BEEF-vdW gives Pt incorporated on the Ni sublattice (Pt_Ni) in L12 MnNi3 (1/24 substitution) a density of states within about 0.4 eV of the Fermi energy of 1.050 states/eV per atom, an electron spin polarization in an energy window around E_F of -1.01 %, a net spin magnetization integrated over the cell of 40.12 μ_B and a max. atomic spin moment m_s of 3.335 μ_B. DFT-HSE06 gives Na substituting for Ti in B11 TiAu (space group P4/nmm) (1 in 16) a density of states within about 0.4 eV of the Fermi energy of 0.478 states/eV per atom. EAM (force field) gives the (001) surface of Pd2Ag5 (space group C2/c) (3.7 Å film) a surface energy γ of 1.4 J/m². DFT-r2SCAN gives the (1 1 0) tetragonal Hf1 N5 V1 Zr3 surface (space group I4mm) (slab thickness = 9.0 Å) (remark: not the ground state) a WF of 2.0 eV. DFT-PBEsol gives Nb2AuC (space group R3m) a lowest ω_opt(Γ) (< 0 if imaginary) of 93.33 cm-1. HISS gives the (0 1 0) monoclinic F1 K1 Se2 Zr1 surface (space group P2_1/m) (slab thickness = 3.8 Å) a calculated direct band gap of 3.236 eV. DFT-PBEsol predicts that the (0 1 0) double perovskite La2CoPtO6 surface (slab thickness = 8.7 Å) has a surface energy γ of 1.0 J/m². MACE-MPA-0+D3(BJ) (machine-learned potential) gives RbCdInI4Br2 (space group C2) a bulk modulus K of 14 GPa. DFT-HSE06 predicts that Ca4Pt3Ag (space group R-3m) (remark: doubtful: it includes the strain energy of another functional's geometry) has a formation energy from the elements of -0.8 eV/atom. HSE12s gives the (0 0 1) orthorhombic SrSnO3 surface (space group Pnma) (slab thickness = 8.6 Å) an ionization potential of 7.2 eV. Experimentally, SrSnO3 (Pnma) has an ionisation energy of 7.923 eV (film, 11 nm, in situ UPS). sX-LDA gives In incorporated on the Al sublattice (In_Al) in trigonal Al1 F6 Li1 Rb2 (space group P-3m1) (1/6 substitution) a calculated widest DOS gap near the Fermi level E_F of 8.653 eV and a calculated occupied-unoccupied gap of 8.653 eV. r²SCAN+SOC gives a neutral Ca vacancy defect (Vac_Ca) (5-fold site) in rhombohedral Ag2 Au1 Ca4 (space group R-3m) (relative to the pure elements, supercell of 28 atoms) (remark: doubtful: it includes the strain energy of another functional's geometry) an energy of formation of 1.4 eV.